{"compound": "PdAg₂O₂", "space_group": "Immm", "system": "at the r2SCAN geometry", "method": "G0W0 from HSE06", "theoretical band gap [eV]": 1.32}
{"compound": "AgCs₂F₄", "space_group": "Cmce", "system": "at the r2SCAN geometry", "method": "mBJ", "theoretical band gap [eV]": 1.82, "experimental value": "AgCs2F4 (phase not stated): optical gap 2.2 eV (charge-transfer absorption, optical absorption)"}
{"compound": "fluorite thorium dioxide", "system": "at the r2SCAN geometry", "method": "an optimally tuned hybrid with spin-orbit coupling", "theoretical band gap [eV]": 6.69, "experimental value": "band gap 6.0 eV (fluorite)"}
{"compound": "tetragonal BaC2", "space_group": "I4/mmm", "method": "HSE06+D3", "theoretical band gap [eV]": 2.75}
{"compound": "Na2ZnGe2S6", "space_group": "Cc", "method": "HSE", "theoretical band gap [eV]": 3.50, "experimental value": "band gap 3.25 eV"}
{"compound": "rock salt potassium bromide", "space_group": "Fm3̄m", "method": "PBE0", "theoretical band gap [eV]": 6.24, "experimental value": "band gap 7.5 eV (rock-salt, approximate)"}
{"compound": "cubic cadmium fluoride", "method": "rVV10", "theoretical band gap [eV]": 2.71, "experimental value": "optical gap 8.0 eV (reflection spectroscopy)"}
{"compound": "HgTlCl₃", "space_group": "Pnma", "method": "r2SCAN+rVV10", "theoretical band gap [eV]": 2.76, "experimental value": "band gap 2.74 eV (single crystal, 292 K, optical absorption edge)"}
{"compound": "SnGeS₃", "space_group": "P2₁/c", "system": "structure from r2SCAN with the rVV10 vdW correction", "method": "QSGW", "theoretical band gap [eV]": 2.94, "experimental value": "band gap 2.23 eV"}
{"compound": "Tl-2212 (Tl-2212)", "method": "r2SCAN, corrected for spin-orbit coupling", "theoretical band gap [eV]": 0.00}
{"compound": "tantalum nickel sulfide", "space_group": "Cmcm", "method": "B3LYP", "remark": "it relaxed far from the starting structure", "theoretical band gap [eV]": 1.25, "experimental value": "band gap 0.27 eV (orthorhombic layered Cmcm, single crystal, infrared spectroscopy)"}
{"compound": "magnesium chromite", "space_group": "Cmcm", "method": "BEEF-vdW", "theoretical band gap [eV]": 1.25, "experimental value": "MgCr2O4 (Fd-3m): band gap 3.1 eV (nanostructure)"}
{"compound": "erbium orthoferrite", "space_group": "Pnma", "method": "BLYP", "remark": "4f levels left out", "theoretical band gap [eV]": 0.00, "experimental value": "ErFeO3 (Pnma): band gap 2.1 eV (nanostructure)"}
{"compound": "yellow-phase cesium lead iodide", "method": "MS2", "theoretical band gap [eV]": 2.71}
{"compound": "NaCl-type samarium monotelluride", "system": "explicit 4f valence electrons, structure from r²SCAN+U", "method": "HISS", "theoretical band gap [eV]": 1.44, "experimental value": "band gap 0.63 eV (cubic, 4f-5d transition)"}
{"compound": "chalcopyrite copper gallium telluride", "space_group": "I4̄2d", "system": "structure from r2SCAN with the rVV10 vdW correction", "method": "B3LYP", "theoretical band gap [eV]": 1.57, "experimental value": "band gap 1.2 eV"}
{"compound": "rutile chromium dioxide", "space_group": "P4₂/mnm", "method": "HSEsol", "theoretical band gap [eV]": 0.00}
{"compound": "SnGa₄Ba₄Se₁₂", "space_group": "P4̄2₁c", "system": "structure from r2SCAN with the rVV10 vdW correction", "method": "HSE", "theoretical band gap [eV]": 2.43, "experimental value": "band gap 2.16 eV (tetragonal)"}
{"compound": "cobalt chromite spinel", "method": "PBE0", "theoretical band gap [eV]": 4.68, "experimental value": "band gap 2.5 eV (single crystal, 10 K, optical conductivity onset from reflectivity)"}
{"compound": "HfPtSn", "space_group": "F-43m", "method": "HSE", "theoretical band gap [eV]": 1.23}
{"compound": "SnSr₂S₃F₂", "space_group": "Pnma", "method": "HSE06+D3", "theoretical band gap [eV]": 3.28, "experimental value": "SnSr2S3F2 (orthorhombic): band gap 3.06 eV"}
{"compound": "Ca₂Mg₅Si₈O₂₄H₂", "space_group": "C2/m", "method": "r²SCAN", "theoretical band gap [eV]": 5.79}
{"compound": "orthorhombic lithium thiogallate", "method": "r2SCAN+rVV10", "theoretical band gap [eV]": 3.66, "experimental value": "band gap 4.15 eV (orthorhombic Pna21, single crystal, optical absorption)"}
{"compound": "TlCr5Se8", "space_group": "C2/m", "method": "GGA-PBEsol", "theoretical band gap [eV]": 0.22}
{"compound": "Al₄BaSe₇", "space_group": "Pc", "method": "r2SCAN+D3", "theoretical band gap [eV]": 2.94}
{"compound": "c-boron arsenide", "system": "at the r2SCAN geometry", "method": "HSE", "theoretical band gap [eV]": 1.83, "experimental value": "band gap 1.83 eV (zincblende, single crystal, UV-Vis transmission)"}
{"compound": "2-manganese tetraphosphide", "method": "HSE06+D3", "theoretical band gap [eV]": 1.63, "experimental value": "MnP4 (monoclinic 8-layer (8L), C2/c): band gap 0.28 eV (single crystal, thermal gap, twice the resistivity activation energy, resistivity vs temperature)"}
{"compound": "BaLiB₉O₁₅", "space_group": "R3̄c", "system": "at the r2SCAN geometry", "method": "G0W0 from r2SCAN, plus r2SCAN's shift by spin-orbit coupling", "theoretical band gap [eV]": 9.02}
{"compound": "BeSO4", "space_group": "I-4", "method": "vdW-DF2", "theoretical band gap [eV]": 6.51}
{"compound": "YNaTe₄O₁₀", "space_group": "P4₂/nbc", "method": "r2SCAN+rVV10", "theoretical band gap [eV]": 3.73}
{"compound": "VLaI₅O₁₆", "space_group": "P2₁/c", "system": "at the r2SCAN geometry", "method": "HSE", "theoretical band gap [eV]": 3.61}
{"compound": "silicon-I", "method": "HSE", "theoretical band gap [eV]": 1.14, "experimental value": "band gap 1.12 eV (adamantine, 300 K)"}